B2 HfCo in Pm-3m
functional: MS2
net magnetic moment: 0.5 μB per atom

spinel Rh2CuS4
functional: revPBE+D3
volume: 16 Å³ per atom
observed: volume 16.76 Å³/atom (diffraction)

SrB4O7 in Pmn2_1
functional: HSE06 hybrid DFT
computed band gap: 9.2 eV
observed: optical gap 10.33 eV (orthorhombic Pmn21, optical absorption edge)

Ga2BaSi2O8 in C2/c
functional: DFT (PBE)
lattice constant a: 13.646 Å
lattice constant b: 13.397 Å
lattice constant c: 8.833 Å
cell angle β: 100.74 degrees

scheelite-type WBaO4
functional: r²SCAN+rVV10
lattice constant a: 5.613 Å
lattice constant c: 12.580 Å
observed: a = 5.64, c = 12.7 Å (tetragonal)

helvine (Mn4Be3Si3O12S)
functional: BLYP
formation energy: -2.4 eV per atom

fcc Ni
functional: MS2
volume: 10 Å³ per atom
observed: volume 10.94 Å³/atom (293 K, diffraction)

calomel (HgCl)
functional: HSEsol
formation energy: -0.7 eV per atom
observed: formation enthalpy -265.4 kJ/mol for Hg2Cl2 (calomel, 298.15 K)